First-principles data

- silver gold selenide Ag₃AuSe₂ (R32), under uniaxial strain of -1% in the [11-20] direction: HSE06 average volume per atom 22.6 Å³ per atom; vs measured: unstrained Ag3AuSe2 (I4132): volume = 20.62 Å³/atom (diffraction)
- RuLiZn₂ intermetallic (Fm-3m): PBEsol average volume per atom 13.0 Å³ per atom
- strontium iridium germanide SrIrGe₃ (Fmm2): SOGGA11 average volume per atom 21.0 Å³ per atom
- HfTaSi₂C₄ (P3m1): PBEsol average volume per atom 12.5 Å³ per atom
- magnesium cadmium telluride Mg₂Cd₃Te₅ (I-4m2), under uniaxial strain of +1.6% in the [100] direction: r2SCAN average volume per atom 34.8 Å³ per atom
- Ta2AuAl (P4/mmm): PBEsol average volume per atom 16.5 Å³ per atom
- W₂Nb intermetallic (Cmcm): HISS+SOC average volume per atom 16.4 Å³ per atom
- Sn7Se5Te2 (R-3m): rev-vdW-DF2 average volume per atom 29.8 Å³ per atom
- In₄BAs₃Sb₂ (Cm): r2SCAN average volume per atom 27.4 Å³ per atom
- bismuth phosphate (Cmcm), at 2 GPa: PET-OMAD-S (machine-learned potential) average volume per atom 13.0 Å³ per atom; vs measured: BiPO4 (P21/m) at ambient pressure: volume = 13.44 Å³/atom (diffraction)
- W₂SnS₃Se₃ (Cm), +1.6% isotropic strain within the (001) plane: rVV10 average volume per atom 22.5 Å³ per atom
- yttrium magnesium boride YMgB₄ (P6/mmm), periodic 1/1 multilayer: HSE06 average volume per atom 10.8 Å³ per atom
- gallium aluminum nitride GaAlN₂ (P4/mmm), +2% isotropic strain within the (100) plane: rMS-RPBEl average volume per atom 9.3 Å³ per atom
- scandium aluminum nitride ScAlN₂ (I4₁/amd), -4.5% isotropic strain within the (110) plane: mBEEF average volume per atom 9.4 Å³ per atom
- strontium hafnium nitride SrHfN₂ (P4/nmm): PBEsol average volume per atom 16.5 Å³ per atom
- niobium molybdenum carbide NbMo₂C₂ (R-3m): PET-OMAD-S (machine-learned potential) average volume per atom 11.8 Å³ per atom